Computed values

ScNbO4 (space group P-4m2), at 4 GPa
functional: MACE-MPA-0 (machine-learned potential)
remark: without LO-TO splitting
top optical phonon: 633 cm⁻¹

TiZrPb₂O₆ (space group P4/mmm)
functional: HSE06
theoretical band gap: 2.85 eV

alpha-GeSe, -2.4% biaxial strain in the (100) plane, other dimensions held
functional: rev-vdW-DF2
energy relative to the unstrained cell: 9.675 meV/atom
mean in-plane stress, positive in tension: -2.839 GPa

Al₂NP (space group R3m), +1.5% biaxial strain in the (0001) plane
functional: PBE+D3(BJ)
volume: 15.2 Å³ per atom

3C-SiC (space group F4̄3m), -0.5% biaxial strain in the (111) plane
functional: GFN1-xTB (tight binding)
volume: 11.2 Å³ per atom
lab value: unstrained SiC (F-43m): volume = 10.35 Å³/atom (diffraction)

BaSrHf2O6 (space group Amm2)
functional: PBEsol
theoretical band gap: 2.79 eV

AlGaIn₂O₆ (space group Cm)
functional: LDA
theoretical band gap: 1.25 eV

ZnCr2O4 (space group I41/amd)
functional: PBEsol
bulk modulus: 196 GPa
lab value: ZnCr2O4 (spinel, Fd-3m): bulk modulus = 183.1 GPa

In₃PSb₂ (space group I4/mmm)
functional: revPBE
remark: doubtful: it includes the strain energy of another functional's geometry
energy of formation: 0.08 eV per atom

Ge3N4 (space group P31c), +0.5% biaxial strain in the (0001) plane
functional: PET-OMat-S (machine-learned potential)
energy relative to the unstrained cell: 0.678 meV/atom
mean in-plane stress, positive in tension: 1.682 GPa

MgCu (space group Pm3̄m), +1.5% shear strain between [001] and [110]
functional: PBEsol
lowest optical phonon at the zone centre (negative if imaginary): 236.9 cm⁻¹

KLaTi2O6 (space group P4/mmm), -1.2% biaxial strain in the (001) plane
functional: PBEsol
strain normal to the (001) plane: 0.898 %